Computed values

LaYO3 (space group #155) was studied in r²SCAN, where its volume per atom equals 16 Å³/atom. Within MS0, PdNi5B6 (space group #8) is found to have a volume per atom of 9 Å³/atom. PdRu (space group #129) was studied in PBEsol, where its volume per atom equals 14 Å³/atom. Within PBEsol, Ag3ScCa2 (space group #123) is found to have a volume per atom of 22 Å³/atom. rhombohedral boron nitride (at a pressure of 3 GPa) was studied in rev-vdW-DF2, where its volume per atom equals 8 Å³/atom. When BN (F-43m) at ambient pressure is measured, the volume is 5.91 Å³/atom (diffraction). Within r2SCAN+SOC, InB5Sb6 (space group #156) is found to have a volume per atom of 21 Å³/atom. Within r²SCAN, La2Na2SeS3 (space group #8) is found to have a volume per atom of 26 Å³/atom. Within PBEsol, SnPbTi2Zr2 (space group #107) is found to have a volume per atom of 21 Å³/atom. Within vdW-DF-cx, CaTiF6 (space group Fm-3m) is found to have a volume per atom of 18 Å³/atom. Measurements on CaTiF6 (R-3m) find a volume of 16.99 Å³/atom (diffraction). Within r²SCAN, GaHf2N (space group #194) (under uniaxial strain of +0.5% in the [1-100] direction) is found to have a volume per atom of 15 Å³/atom. Within PBEsol, ZnHgC4N4S4 (space group #82) is found to have a volume per atom of 21 Å³/atom. When it is measured, the volume is 19.51 Å³/atom (293 K, diffraction). Nb2W2S4Te3Se (space group #6) was studied in r2SCAN+rVV10, where its volume per atom equals 22 Å³/atom. Within rev-vdW-DF2, rock salt niobium carbide (space group #225) is found to have a volume per atom of 11 Å³/atom. In the lab, NbC (Fm-3m) shows a volume of 11.16 Å³/atom (diffraction). ZnV3 (space group #223) was studied in MACE-MPA-0 (machine-learned potential), where its volume per atom equals 13 Å³/atom. Within r²SCAN, Ga3AlBAs5 (space group R3m) is found to have a volume per atom of 21 Å³/atom. Zr2HfBa3O9 (space group #164) was studied in r²SCAN, where its volume per atom equals 15 Å³/atom.